zircon-type ScVO$_{4}$ in I4$_{1}$/amd, No. 141 (start: r²SCAN) was studied in GW (G0W0@r2SCAN), where its calculated band gap equals 4.68 eV. Experiment gives ScVO4 (I41/amd) an optical gap of 3.49 eV (77 K, lowest band of the luminescence excitation spectrum).